Computed values

At the r2SCAN+U level, Lu₂MnFeO₆ in P2₁/c shows a mass density of 8.42 g/cm^3 and a signed distance to the hull of all other phases (positive above) of 21 meV per atom.
According to a learned potential, Reuss's bound at 300 K, on a structure that the potential relaxed and DFT didn't, Sr2Cr(BO3)2 in C2/m has a Reuss bulk modulus at 300 K from a machine-learning interatomic potential of 78.6 GPa.
According to r²SCAN, Lu₂PaS₄ in P2/m (spin polarization neglected) has a mean atomic volume of 22.6 Å³ per atom.
At the r²SCAN level, Be₃Ti₇N₉ in R3m shows an enthalpy of formation of -1.71 eV atom⁻¹.
According to GGA-PBE, NaAlSiS₄ in I-4 has a mass density of 2.02 g/cm^3 and a cohesion energy of 4.03 eV atom⁻¹.
According to HSE, Cs₂PtH₄ in I4/mmm has a calculated band-gap energy of 3.51 eV.
At the r2SCAN disordered spins, mean field level, α-molybdenum(III) chloride (transition: Néel) shows a MFA antiferromagnetic ordering temperature T_N from disordered magnetic moments of 633 K.
According to HSE, chalcopyrite silver aluminium diselenide has a mean atomic volume of 24.8 Å³ per atom. Experiment gives AgAlSe2 (I-42d) a volume of 23.83 Å³/atom (diffraction).
At the r²SCAN level, Hf₃Ti₂Pt₃C in P6₃/mcm shows a mean atomic volume of 16.1 Å³ per atom.
According to r²SCAN, Mg2TiH6 in I4/mmm has a mass density of 2.05 g/cm^3, a cohesion energy of 2.46 eV atom⁻¹ and a N(E_F) of 0.348 per eV per atom.
According to r2SCAN+rVV10, LiZn₄P₃ in I-4m2 has a mean atomic volume of 18.0 Å³ per atom.
According to GGA-PBE, phase II nitrate of potash has a calculated smallest direct band-gap energy E_g,dir of 3.21 eV.